{"compound": "Sr2Ca2Bi2Se", "space_group": "I4/mmm, No. 139", "method": "r²SCAN+rVV10", "volume [Å³/atom]": 35.5}
{"compound": "W2CoAl3", "space_group": "R-3m, No. 166", "method": "SevenNet-0 (machine-learned potential)", "volume [Å³/atom]": 13.8}
{"compound": "Li6PO5Br", "space_group": "F-43m", "system": "+1.5% biaxial strain in the (001) plane", "method": "SevenNet-0 (machine-learned potential)", "volume [Å³/atom]": 11.6}
{"compound": "Cu2CdGeS4", "space_group": "Fmm2, No. 42", "method": "DFT-r2SCAN", "volume [Å³/atom]": 19.8, "experiment": "Cu2CdGeS4 (Pmn21): volume 19.85 Å³/atom (diffraction)"}
{"compound": "Ca2Pd3Ga", "space_group": "R-3m, No. 166", "method": "DFT-HSE06", "volume [Å³/atom]": 19.0}
{"compound": "Co6NiTa2V2", "space_group": "P3m1", "method": "MACE-MPA-0 (machine-learned potential)", "volume [Å³/atom]": 12.7}
{"compound": "Li3TaNb2Co3Al3", "space_group": "Imm2, No. 44", "system": "Imm2 order with 33% unlike pairs", "method": "DFT-PBEsol", "volume [Å³/atom]": 13.3}
{"compound": "NiVO4", "space_group": "P2/c, No. 13", "method": "PET-OMat-S (machine-learned potential)", "volume [Å³/atom]": 10.5}
{"compound": "MgZn5S4Se2", "space_group": "P3m1, No. 156", "system": "at 2 GPa", "method": "DFT-r2SCAN", "volume [Å³/atom]": 20.5}
{"compound": "Ba3ScBi2O9", "space_group": "P-3m1, No. 164", "method": "MACE-MPA-0 (machine-learned potential)", "volume [Å³/atom]": 15.9}
{"compound": "BeCaO2", "space_group": "I-42d, No. 122", "system": "+1% biaxial strain in the (001) plane", "method": "DFT-HSE06", "volume [Å³/atom]": 10.2}
{"compound": "S", "space_group": "R-3m, No. 166", "method": "HSE06+D3(BJ)", "volume [Å³/atom]": 19.9, "experiment": "S (Fddd): volume 25.76 Å³/atom (298 K, diffraction)"}
{"compound": "TlGaSeTe", "space_group": "R3m", "method": "vdW-DF2", "volume [Å³/atom]": 35.7}
{"compound": "SrRhIrGe2", "space_group": "I-4m2, No. 119", "method": "PET-MAD-S 1.6 (machine-learned potential)", "volume [Å³/atom]": 19.2}
{"compound": "Cr5Co", "space_group": "Cmmm", "method": "MACE-MPA-0 (machine-learned potential)", "remark": "not the ground state", "volume [Å³/atom]": 11.6}
{"compound": "RbYbBr3", "space_group": "Pm-3m, No. 221", "method": "MACE-MPA-0 (machine-learned potential)", "volume [Å³/atom]": 37.4}
{"compound": "C5H11NO2", "space_group": "P21/c", "method": "HSE06+D3(BJ)", "volume [Å³/atom]": 8.6, "experiment": "volume 8.79 Å³/atom (100 K, diffraction)"}
{"compound": "In5AlGa2PAs7", "space_group": "Pm, No. 6", "system": "-4.5% biaxial strain in the (100) plane", "method": "PET-MAD-S 1.6 (machine-learned potential)", "volume [Å³/atom]": 24.4}
{"compound": "Fe3InCd2", "space_group": "P4/mmm, No. 123", "method": "DFT (LDA)", "volume [Å³/atom]": 14.7}
{"compound": "MnPt3Ni4", "space_group": "P4/mmm", "system": "-0.5% biaxial strain in the (001) plane", "method": "DFT-PBEsol", "remark": "not the ground state", "volume [Å³/atom]": 12.5}
{"compound": "MnRh2WO8", "space_group": "P2/m, No. 10", "method": "MACE-MPA-0 (machine-learned potential)", "volume [Å³/atom]": 11.3}
{"compound": "CsVCl6", "space_group": "R-3m, No. 166", "method": "r²SCAN+SOC", "volume [Å³/atom]": 30.3}
{"compound": "PbH3Br", "space_group": "Cmc2_1, No. 36", "method": "DFT (LDA)", "volume [Å³/atom]": 17.1}
{"compound": "C14H14N4O4", "space_group": "P-1, No. 2", "method": "r²SCAN+D3(BJ)", "volume [Å³/atom]": 9.1, "experiment": "volume 9.93 Å³/atom (298 K, diffraction)"}
{"compound": "Nb2C", "space_group": "Pnma", "method": "GAM", "volume [Å³/atom]": 13.8}
{"compound": "Rh4NiSi2", "space_group": "R-3m, No. 166", "method": "vdW-DF3-opt1", "volume [Å³/atom]": 13.3}
{"compound": "SiZr2N", "space_group": "Immm, No. 71", "method": "DFT-PBEsol", "volume [Å³/atom]": 15.3}
{"compound": "Ni7Zn3", "space_group": "C2/m", "system": "spins ferromagnetic", "method": "DFT-PBEsol", "volume [Å³/atom]": 11.0}
{"compound": "Tl2AgSb", "space_group": "Amm2, No. 38", "system": "at 0.5 GPa", "method": "DFT-PBEsol", "volume [Å³/atom]": 27.2}
{"compound": "Al6NP4As", "space_group": "P3m1, No. 156", "method": "GFN1-xTB (tight binding)", "volume [Å³/atom]": 20.0}
{"compound": "LiSeAsS", "space_group": "Cm", "system": "+1% biaxial strain in the (100) plane", "method": "PET-OMat-S (machine-learned potential)", "volume [Å³/atom]": 21.3}
{"compound": "Mg2Co3Ga", "space_group": "R-3m", "method": "DFT (LDA)", "volume [Å³/atom]": 13.0}